Simulation summary

Task: estimate the SevenNet-0 (machine-learned potential) result for 211 MAX phase Ta2AlC.
Answer: wavenumber of the lowest-lying optical phonon at the Brillouin zone centre (negative if imaginary) 37.82 cm-1

Task: estimate the MACE-MPA-0 (machine-learned potential) result for Gd3CuAg2O6 in C2/m.
Answer: V/N 17 Å^3/atom

Task: estimate the rigid-ion Morse (force field) result for Sc2ZnSnO6 in R3 (+1% [0001] uniaxial strain).
Answer: V/N 12 Å^3/atom

Task: estimate the optB88-vdW result for Ba2Ca2O2SeTe in P3m1 (remark: doubtful: it includes the strain energy of another functional's geometry).
Answer: formation energy per atom -2.4 eV per atom

Q: What does DFT-r2SCAN give for KZrAsO5 in C2/c?
A: The static εr is 17.

Q: What does MS1 give for AgCuHgSiS4 in I-4?
A: The calculated direct band gap is 0.589 eV.

Q: What does r2SCAN+SOC give for Pb2CGe in P-4m2?
A: The average DOS within approximately ±0.2 eV of the Fermi level is 0.196 states/eV per atom.

Task: estimate the TM result for Ti2GaC in R3m.
Answer: V/N 13 Å^3/atom

Task: estimate the rVV10 result for 1T-PtS2 ((10-10) in-plane biaxial strain of +1.5%) (remark: without LO-TO splitting).
Answer: maximum zone-center phonon frequency (no LO-TO splitting) 315 cm-1
When PtS2 (P-3m1) is measured, the highest zone-centre phonon is 343 cm⁻¹ (film, Raman).

Q: What does DFT-r2SCAN give for Mo2RhPt in Pmmm?
A: The formation energy per atom is -0.3 eV per atom.

Task: estimate the rev-vdW-DF2 result for Y4AgAl3 in Pmmm (lattice fixed to that of Sc4AgAl3).
Answer: average DOS within approximately ±0.2 eV of the Fermi level 0.601 states/eV per atom

Task: estimate the DFT-HSE06 result for RbAgPbF6 in P312 (remark: without LO-TO splitting).
Answer: maximum zone-center phonon frequency (no LO-TO splitting) 514 cm-1

Q: What does MACE-MPA-0 (machine-learned potential) give for BaLa2O2 in I4/mmm?
A: The formation energy per atom is -2.4 eV per atom.

Q: What does DFT-r2SCAN give for TaVIn in Imma (remark: without LO-TO splitting)?
A: The maximum zone-center phonon frequency (no LO-TO splitting) is 381 cm-1.

Task: estimate the optB88-vdW result for Ba2Ag2SeTeF2 in P4mm (biaxially strained by +3% in the (100) plane, cell otherwise fixed).
Answer: E_strained − E_unstrained 13.67 meV/atom and mean biaxial stress (tension positive) 2.817 GPa

Task: estimate the DFT-PBEsol result for Al2Se5 in I4/m.
Answer: V/N 24 Å^3/atom

Task: estimate the GFN1-xTB (tight binding) result for GeSn2 in P3m1.
Answer: wavenumber of the lowest-lying optical phonon at the Brillouin zone centre (negative if imaginary) 20.31 cm-1

Task: estimate the DFT-HSE06 result for RbKTl2BrCl3 in Pm.
Answer: calculated direct band gap 4.481 eV

Task: estimate the r2SCANh result for ordered Cd0.375Zn0.625S in P3m1.
Answer: calculated electronic band gap 2.5 eV

Q: What does DFT-r2SCAN give for Li2BiSbSe4 in P2/m?
A: The hole effective mass (harmonic mean over directions) is 0.814 m0.

Task: estimate the DD-r2SCANH result for Be6S5O in P31m (biaxially strained by +1.6% in the (0001) plane, cell otherwise fixed).
Answer: calculated direct band gap 5.666 eV

Q: What does DFT-r2SCAN give for Cu2InGaTe4 in I-42m ((001) in-plane biaxial strain of +0.5%)?
A: The E_strained − E_unstrained is 0.298 meV/atom and the mean biaxial stress (tension positive) is 0.330 GPa.

Task: estimate the DFT-PBEsol result for scheelite-type ScVO4 in I41/a.
Answer: wavenumber of the lowest-lying optical phonon at the Brillouin zone centre (negative if imaginary) 173.8 cm-1, average high-frequency dielectric constant 6.139, n∞ (orientational average) 2.478 and optical anisotropy Δn (ne − no) -0.174

Task: estimate the DFT-PBEsol result for In2Al2PAs3 in P3m1 (+2.4% biaxial strain in the (10-10) plane, other dimensions held) (remark: without LO-TO splitting).
Answer: maximum zone-center phonon frequency (no LO-TO splitting) 393 cm-1